DFT results

At the HSE03 level, monoclinic La3NTeSe (110) (P21/m) (3.8 Å thick layer) (remark: doubtful: the gap is so narrow that the bands may be crossed or inverted) shows a calculated smallest direct gap of 0.118 eV. According to r²SCAN, monoclinic InSnI3 (001) (C2/m) (11.6 Å thick layer) has a calculated smallest direct gap of 1.914 eV. At the HSE06 level, monoclinic Cs2SrSn2S4 (100) (C2/m) (7.9 Å thick layer) shows a calculated smallest direct gap of 2.421 eV. According to r²SCAN, the (100) surface of AgCuAl2S4 (I-42m) (8.0 Å film) has a calculated smallest direct gap of 1.142 eV. According to HISS+SOC, a 2D slab of rhombohedral HfPt2S6 (R-3) (1 layer thick) has a calculated smallest direct gap of 2.960 eV and a hole mass (harmonic mean over directions) of 0.849 m_e. At the HSE06 level, trigonal Ra2SrPo3 (P-3m1) shows a calculated smallest direct gap of 2.264 eV and a hole mass (harmonic mean over directions) of 0.292 m_e. According to HSE06, the (100) surface of ZnInNO (Pca21) (8.8 Å film) has a calculated smallest direct gap of 1.637 eV. At the r²SCAN level, tetragonal LaAgO (100) (P4/nmm) (8.0 Å thick layer) shows a calculated smallest direct gap of 0.319 eV. According to HSE06, orthorhombic SrMg2O3 (010) (Immm) (8.3 Å thick layer) has a calculated smallest direct gap of 4.004 eV. According to LDA, the (110) surface of LaSO (Cmce) (10.7 Å film) has a calculated smallest direct gap of 1.871 eV. According to HSE06, a film, in (111) orientation, of Cs2ThI6 (roughly 14 angstroms thick, using the ordered phase's crystallographic axes, outermost iodine atoms replaced by bromine) has a calculated smallest direct gap of 4.369 eV. At the HSE06+D3(BJ) level, monoclinic Zr2Sn3S3Se7 (Cm) shows a calculated smallest direct gap of 1.192 eV. At the HISS+SOC level, trigonal InGa3P3Sb (11-20) (P3m1) (10.1 Å thick layer) shows a calculated smallest direct gap of 1.758 eV. According to HSE06, the (100) surface of Sr2CuGaO3S (P4/nmm) (9.6 Å film) has a calculated smallest direct gap of 1.121 eV. As measured, bulk Sr2CuGaO3S (P4/nmm) has a band gap of 2.43 eV (powder, diffuse reflectance). At the optB86b-vdW level, trigonal Sr2CaO3 (P-3m1) shows a calculated smallest direct gap of 3.503 eV. At the HSE06 level, trigonal CsRbCd2P2 (11-20) (P-3m1) (4.4 Å thick layer) shows a calculated smallest direct gap of 1.507 eV. According to HSE06, hexagonal Na3Ba3PBi2 (P-62m) has a calculated smallest direct gap of 0.898 eV. At the HSE03 level, a 2D slab of trigonal NbCoTe2 (P3m1) (2 ML) (remark: doubtful: the run may have ended in a false, metastable or unconverged electronic or spin state) shows a calculated smallest direct gap of 0.291 eV. According to r²SCAN, the (100) surface of HfSnGe2O8 (Imm2) (9.8 Å film) has a calculated smallest direct gap of 1.626 eV. According to HSEsol+SOC, monoclinic BiSO3F (P21/m) has a calculated smallest direct gap of 3.253 eV and a hole mass (harmonic mean over directions) of 0.852 m_e. According to HSE06, monoclinic Cs2Tl3Cl5 (010) (C2/m) (4.6 Å thick layer) has a calculated smallest direct gap of 4.828 eV. At the HISS level, monoclinic CdZn3Se2Te2 (010) (Cm) (4.2 Å thick layer) shows a calculated smallest direct gap of 3.736 eV. According to HSEsol, a 2D slab of trigonal AlAsSiS (P3m1) (3 ML) has a calculated smallest direct gap of 1.723 eV and a hole mass (harmonic mean over directions) of 0.178 m_e. According to HISS, trigonal SrCuO6I (11-20) (P312) (5.1 Å thick layer) has a calculated smallest direct gap of 2.973 eV and a largest spin moment on one atom of 0.662 μB. At the r²SCAN level, monoclinic Cu2ZrSTe2 (C2/m) shows a calculated smallest direct gap of 0.569 eV. At the N12-SX level, rhombohedral Cs4KH5 (R-3m) shows a calculated smallest direct gap of 3.322 eV. At the HSE06 level, rhombohedral potassium calcium bromide (10-11) (R-3) (12.5 Å thick layer) shows a calculated smallest direct gap of 5.250 eV. According to HSEsol, the (11-20) surface of SnGeSeTe (R3m) (4.2 Å film) has a calculated smallest direct gap of 1.823 eV. At the mTASK level, ScAlO3 (P21/m) shows a calculated smallest direct gap of 6.782 eV. According to LAK, the (010) surface of AgBi2S3Cl (P21/m) (4.0 Å film) has a calculated smallest direct gap of 1.947 eV. At the r2SCAN+D3(BJ)-ATM level, tetragonal Sc2InAlN4 (110) (P4/mmm) (8.9 Å thick layer) shows a calculated smallest direct gap of 0.846 eV. At the HSE06 level, monoclinic Pb4SSe3 (010) (C2/m) (8.6 Å thick layer) shows a calculated smallest direct gap of 1.853 eV.